First-principles data

SnP5, sheet by r²SCAN -> average DOS within approximately ±0.2 eV of the Fermi level 0.368 states/eV per atom
NbMnSi [P-62m] by PBEsol -> E_form -0.63 eV per atom
GeTe, sheet by PBE -> average in-plane Young's modulus Y_2D 37.95 N/m
GaP [P6_3mc, hexagonal], at the lattice parameters of GaAs by PBEsol -> isotropic shear modulus μ (Hill approximation) 45.49 GPa, aggregate Young's modulus Y (VRH) 103.0 GPa, C11 112.3 GPa, C12 19.00 GPa, C13 7.98 GPa; vs measured: unstrained GaP (F-43m): shear modulus 55.3 GPa (isotropic average of measured elastic constants), Young's modulus 140 GPa
TiReSe4, sheet by vdW-DF2 -> electron work function 5.76 eV
Al4TeSeS2 [P3m1, trigonal] by r2SCAN+D4 -> directional harmonic mean hole mass ⟨1/m_h*⟩⁻¹ 0.309 m0
fluorite HfO2, at a pressure of 3 GPa by PBE -> directional harmonic mean hole mass ⟨1/m_h*⟩⁻¹ 0.734 m0
1T-TaSe2 by PBE+D3(BJ) -> mass density 8.936 g cm⁻³, avg. NN distance r_NN 2.595 Å, unit cell dimension a 3.441 Å, unit-cell parameter c 6.142 Å, min. NN distance for Ta 2.595 Å; vs measured: density 8.569 g/cm³ (1T), a = 3.48 Å (CdI2 type)
MnCoF4 [Cmm2], +1.6% uniaxial strain along [010], other dimensions held by PBE -> total magnetic moment per atom 0.00 μB/atom
cobalt pentlandite (Co9S8) by PBEsol -> cell volume per atom 13.2 Å³/atom; vs measured: volume 14.39 Å³/atom (diffraction)
Mg3Hg3Zn2Se8 [Cmm2, orthorhombic] by LDA -> directional harmonic mean hole mass ⟨1/m_h*⟩⁻¹ 0.215 m0
InGaO3 [R-3] by PBEsol -> unit cell dimension a 5.233 Å, unit-cell parameter c 14.07 Å, mass density 6.943 g cm⁻³, avg. NN distance r_NN 1.986 Å, shortest Ga–X distance (X in the first shell) 1.958 Å, first-shell Ga bond distance (max.) 2.069 Å
CuPb3O4 [Fmm2, orthorhombic] by rev-vdW-DF2 -> total magnetic moment per atom 0.00 μB/atom
TaRu2Al [P4/mmm, tetragonal], +5.4% [100]/[001] shear strain by PBE -> calculated electronic band gap 0.00 eV
Hf2ZrS6, atomically thin sheet, +0.75% equibiaxial in-plane strain by HSEsol -> ionization potential 6.99 eV
MoTe2, atomically thin sheet by HSE06 -> calculated minimum direct band gap 1.740 eV
In5AlN3As3 [Cm, monoclinic], +1.5% strain applied along the [010] axis by PBE -> first-shell Al bond distance (max.) 1.931 Å, ⟨ε_⊥⟩ -0.459 %
InP, -2% biaxial strain parallel to (001) by SCAN -> directional harmonic mean hole mass ⟨1/m_h*⟩⁻¹ 0.140 m0; vs measured: unstrained InP (F-43m): hole mass 0.56 m_e (300 K)
Sc2AlP3 [P-6m2, hexagonal], at a pressure of 2.5 GPa by PET-OMAD-S (machine-learned potential) -> cell volume per atom 17.4 Å³/atom
MoTaN2 [P-6m2, hexagonal] by PET-MAD-S 1.6 (machine-learned potential) -> K_0 252 GPa
Sc5Al3N8 [P2/m, monoclinic], Pm configuration, 46% heteroatomic pairs by TPSS (remark: doubtful: it includes the strain energy of another functional's geometry) -> total energy minus that of the Pm configuration in which 33% of pairs are unlike 6.444 meV/atom
RbSnBr2I [P4/mmm] by PET-OMAD-S (machine-learned potential) -> C44 2.06 GPa
Al2SeS [P-6m2, hexagonal] by PBE+D4 -> frequency of the lowest Γ-point optical mode (negative values denote imaginary frequencies) 27.48 cm^-1
V3MoO6 [R3, rhombohedral], +1.6% biaxial strain parallel to (0001) by r²SCAN (remark: doubtful) -> unit cell dimension a 5.054 Å, unit-cell parameter c 14.14 Å, mass density 5.493 g cm⁻³, avg. NN distance r_NN 1.982 Å, shortest O–X distance (X in the first shell) 1.960 Å, first-shell O bond distance (max.) 2.127 Å